{"formula": "Co2NiSi6", "sg": "P-3m1, No. 164", "case": "Co_Si^{0} defect (next to 4 Co), 36-atom simulation cell, with respect to the elemental phases", "xc": "vdW-DF-cx", "remark": "doubtful: it includes the strain energy of another functional's geometry", "E_form [eV]": 1.3}
{"formula": "CaCN2", "sg": "R-3m", "case": "(11-20) surface, 3.7 Å film", "xc": "PBE", "E_vac − E_VBM [eV]": 5.4}
{"formula": "W2MoSi6", "sg": "Fmmm, No. 69", "xc": "PBEsol", "remark": "doubtful: it includes the strain energy of another functional's geometry", "E_f [eV atom⁻¹]": -0.5}
{"formula": "CsCNO", "sg": "Pnma, No. 62", "case": "(100)-oriented surface, 7.8 Å thick film", "xc": "HSE06@PBE", "calculated bandgap [eV]": 5.6}
{"formula": "HfNi2Si2", "sg": "I4/mmm, No. 139", "case": "(100)-oriented surface, 5.6 Å thick film", "xc": "PBEsol", "work function φ [eV]": 4.7}
{"formula": "Pb2BrI3", "sg": "P3m1", "case": "neutral Br vacancy, 24-atom cell", "xc": "PBE+D3", "calculated largest gap near E_F [eV]": 1.487, "calculated E_LUMO − E_HOMO [eV]": 0.322}
{"formula": "SnGeS3", "sg": "P2_1/c, No. 14", "case": "two-dimensional crystal, layer number N = 1", "xc": "rev-vdW-DF2", "E_vac − E_VBM [eV]": 5.8}
{"formula": "orthorhombic ZnSiN2", "case": "(010)-oriented surface, 6.2 Å thick film", "xc": "PBEsol", "calculated bandgap [eV]": 2.4}
{"formula": "Hf4CN2", "sg": "I-4m2, No. 119", "case": "As_N defect (site 1 of 2), on 1 of 10 sublattice sites", "xc": "PBE", "D(E) averaged from about 0.4 eV below to about 0.4 eV above E_F [states/eV per atom]": 0.474}
{"formula": "BaLa2HfO6", "sg": "P2_1/c, No. 14", "case": "(001)-oriented surface, 13.1 Å thick film", "xc": "WC", "E_vac − E_VBM [eV]": 3.7}
{"formula": "HfGeO4", "sg": "Pmn21", "case": "V substituting for Hf, 1 in 4", "xc": "B3LYP", "remark": "doubtful", "calculated largest gap near E_F [eV]": 2.977}
{"formula": "Sc2AsPO8", "sg": "I-4m2, No. 119", "xc": "SevenNet-l3i5 (machine-learned potential)", "isotropic shear modulus μ (Hill approximation) [GPa]": 68.50, "E_Hill [GPa]": 178.0, "highest Gamma-point phonon wavenumber of the calculated cell [cm-1]": 1006, "enthalpy of mixing ΔH_mix from the I41/amd end members ScPO4 and ScAsO4 [meV/atom]": 3.961, "VRH Poisson's ratio": 0.299, "polycrystalline longitudinal sound velocity [km s⁻¹]": 7.812}
{"formula": "ordered GaSe0.5S0.5", "case": "Se_S^{0} defect in a sheet, 36-atom supercell", "xc": "PBE", "remark": "doubtful", "E_vac − E_CBM [eV]": 4.1}
{"formula": "CoNi2Sn2S2", "sg": "C2/m, No. 12", "xc": "r2SCAN", "remark": "doubtful: it includes the strain energy of another functional's geometry", "enthalpy of mixing ΔH_mix from the R-3m end members Ni3Sn2S2 and Co3Sn2S2 [meV/atom]": 3.831}
{"formula": "Na2BrF", "sg": "P4/mmm", "case": "(110) surface, 11.2 Å film", "xc": "HSE06@PBE", "calculated smallest direct gap [eV]": 6.149}
{"formula": "AuLiGa", "sg": "F-43m", "case": "(110) surface, 14.9 Å film", "xc": "PBEsol", "surface energy per unit area [J/m2]": 0.7}
{"formula": "Cs2SnBrI5", "sg": "I4mm, No. 107", "case": "Nb_Sn defect, on 1 of 4 sublattice sites", "xc": "PBEsol", "energy of substitution [eV]": -0.7}
{"formula": "Al5P3N2", "sg": "R3m", "case": "(11-20) surface, 5.4 Å film", "xc": "PBE", "E_vac − E_CBM [eV]": 4.6}
{"formula": "TiNb2MnP2", "sg": "Pmn2_1, No. 31", "xc": "r2SCAN+rVV10", "remark": "doubtful: it includes the strain energy of another functional's geometry", "E_f [eV atom⁻¹]": -1.0}
{"formula": "rutile SnO2", "sg": "P4_2/mnm, No. 136", "case": "B_Sn defect, on 1 of 8 sublattice sites", "xc": "r2SCAN", "unit-cell edge length a [Å]": 4.803, "unit cell dimension c [Å]": 3.126, "⟨d_NN⟩ (dopant site, 6-fold coordination) [Å]": 2.095, "change in average atomic volume [%]": -1.048}
{"formula": "perovskite KNiF3", "sg": "Pm-3m", "xc": "r2SCAN0", "calculated bandgap [eV]": 7.3, "observed": "band gap 6.2 eV (cubic perovskite, approximate value)"}
{"formula": "TiNiGe2", "sg": "Pmn2_1, No. 31", "case": "(100)-oriented surface, 3.9 Å thick film", "xc": "PBEsol", "work function φ [eV]": 4.5}
{"formula": "open-framework Si (Si24)", "sg": "Cmcm", "case": "(001) surface, 6.4 Å film, hydrogen-capped", "xc": "HSE06@PBE", "E_vac − E_VBM [eV]": 4.9}
{"formula": "NaLiMnTa3O8", "sg": "R3m, No. 160", "xc": "PET-OMat-S (machine-learned potential)", "volume [Å3/atom]": 13}
{"formula": "ordered Hf0.5Ti0.5SnS4", "sg": "P3m1, No. 156", "case": "Va_S^{0} defect (site 4 of 8), 36-atom simulation cell, with respect to the elemental phases", "xc": "PET-OMAD-S (machine-learned potential)", "remark": "doubtful: it includes the strain energy of another functional's geometry", "E_form [eV]": 1.5}
{"formula": "Cd2AlGa3S8", "sg": "C2", "xc": "PBEsol", "volume [Å3/atom]": 22}
{"formula": "ferroelectric orthorhombic ZrO2", "case": "Va_O^{0} defect (3-fold site), supercell size: 24 atoms, chemical potential limit: O-rich", "xc": "LDA", "remark": "doubtful: it includes the strain energy of another functional's geometry", "E_form [eV]": 6.7}
{"formula": "rhombohedral BN", "case": "two-dimensional crystal, layer number N = 1", "xc": "rev-vdW-DF2", "calculated bandgap [eV]": 4.3, "observed": "BN (R3m): optical gap 6.15 eV (film, 1 layer, 4 K, deep-UV reflectance contrast)"}
{"formula": "ordered In0.6Al0.4P0.8As0.2", "sg": "Cm, No. 8", "xc": "PBE", "calculated largest gap near E_F [eV]": 0.974, "calculated E_LUMO − E_HOMO [eV]": 0.974}
{"formula": "Hf4Zr2C5N", "sg": "Pm, No. 6", "xc": "PBE", "remark": "doubtful: it includes the strain energy of another functional's geometry", "enthalpy of mixing ΔH_mix from the P2/m end members Hf2ZrN3 and Hf2ZrC3 [meV/atom]": -39.13}
{"formula": "LaBiO2I2", "case": "Sn substituting for Bi in a sheet, 1 in 4", "xc": "PBE", "remark": "doubtful", "work function φ [eV]": 6.2}
{"formula": "ordered SnS0.5Se0.5", "sg": "R-3m, No. 166", "case": "(11-20)-oriented surface, 8.3 Å thick film", "xc": "PBE", "remark": "doubtful: it includes the strain energy of another functional's geometry", "surface energy per unit area [J/m2]": 0.1}